First-principles data

(001) pyroxene CoSrGe2O6 surface, 10.5 Å thick layer / PBEsol (remark: doubtful: the result may have an error that comes from the set-up or the analysis) / highest spin magnetic moment among all atomic sites 2.518 Bohr magnetons
B4PAs2Sb in Pmm2, N substituting for P, 1 in 8 / HSE06 / calculated largest energy gap near the Fermi level 1.205 eV / calculated HOMO-LUMO gap 1.205 eV
(001) TiCsTe2 surface in C2/c, 11.8 Å thick layer / r2SCAN / highest spin magnetic moment among all atomic sites 1.012 Bohr magnetons
rhombohedral Bi2Te3 in R-3m, sheet, 1 layer / r²SCAN+rVV10 / VBM depth below vacuum 5.63 eV; vs experiment: Bi2Te3 (R-3m): ionisation energy 5.3 eV (photoemission threshold)
CaF2 in P-62m, V_{F}^{0} defect (11-fold site), supercell of 54 atoms / AK13 / total magnetic moment per cell 0.999 Bohr magnetons / highest spin magnetic moment among all atomic sites 0.033 Bohr magnetons
Ga2CuIr2MnTi2 in P-4m2, Ir_{Cu}^{0} defect, 32 atoms per supercell, pure elements as reference / PBEsol / E_form -0.73 eV
Ni4PdCoPt2Si4 in I4mm / vdW-DF2 / E_form -0.36 eV/atom
RaAs2O6 in P-31m / HSE06 / a 4.897 Å / unit-cell edge length c 6.031 Å / calculated density 6.255 g/cm^3 / average nearest-neighbour interatomic distance 1.936 Å / minimum distance between any two atoms 1.835 Å
double perovskite NiMnLa2O6 in P21/c / HSEsol / magnetization M 0.50 μB/atom; vs experiment: saturation moment per atom 0.42 μB (polycrystal, magnetization at 5 K)
Ga6V6Hf in Immm, v_{V}^{0} defect (site 1 of 2), 26 atoms per supercell, pure elements as reference / r²SCAN+D3(BJ)-ATM / E_form 2.35 eV
rocksalt PbSe, Lu_{Pb} defect, doped with 12.5% lutetium / HSE06 / calculated largest energy gap near the Fermi level 1.015 eV / calculated HOMO-LUMO gap 0.000 eV; vs experiment: undoped PbSe (cubic, Fm-3m): band gap 0.27 eV (300 K)
FeSb2O6, (100)-oriented film, ca. 9 Å thick / PBEsol / work function Φ 5.92 eV
CrMo2 in P-3m1 / PBEsol / atomic volume 14.1 Å3/atom
AlAu2Ba6 in Fmmm / PBEsol / softest optical mode frequency at q = 0 (negative if unstable) 35.42 1/cm
C15 Cr2Nb in Fd-3m, Sb_{Nb} defect, 1 out of 8 / rev-vdW-DF2 (remark: doubtful: it includes the strain energy of another functional's geometry) / substitution energy E_sub 0.76 eV
BiSbSSe2 in P2/m / HSE06+D3(BJ) / E_form -0.37 eV/atom
CuZnLi5 in C2 / HSE12 / calculated energy band gap 0.00 eV
AlCo2Mn in P4/mmm / PBEsol+DMFT / largest screened d-shell local moment in the paramagnetic phase 3.233 Bohr magnetons / max. d-shell μ_inst 3.458 Bohr magnetons
Rh2Co in P-3m1, (10-10) surface, 6.8 Å film / r²SCAN+rVV10 / surface energy γ 2.78 J/m²
Sn3Se4 in R-3m, V_{Se}^{0} defect (6-fold site), supercell of 28 atoms / r2SCAN / density of states N(E) averaged over approximately EF ± 0.4 eV 0.404 states/eV per atom
(11-20) NbTiHfN3 surface in P3m1, 9.3 Å thick layer / BEEF-vdW / density of states N(E) averaged over approximately EF ± 0.2 eV 0.490 states/eV per atom
PtVTi2 in Ama2 / HSE06 / E_form -0.67 eV/atom
La3IrPd2Sn3 in P-62m / r2SCAN / density of states N(E) averaged over approximately EF ± 0.2 eV 0.391 states/eV per atom
Hf6ScN8 in Fm-3m, Sc_{Hf}^{0} defect, 30 atoms per supercell, pure elements as reference / MACE-MPA-0 (machine-learned potential) / E_form -0.16 eV